We ran DFT-HSE06 on trigonal InAl5As4P2 [P3m1] (at 2 GPa) and found that its theoretical smallest direct gap is 2.565 eV and its median energy of optical excitations is 5.518 eV.
Experimentally, TaPd3 (I4/mmm) has a volume of 15.01 Å³/atom (diffraction). We ran DFT-PBEsol on D022 TaPd3 [I4/mmm] and found that its cell volume per atom is 15 Å^3/atom.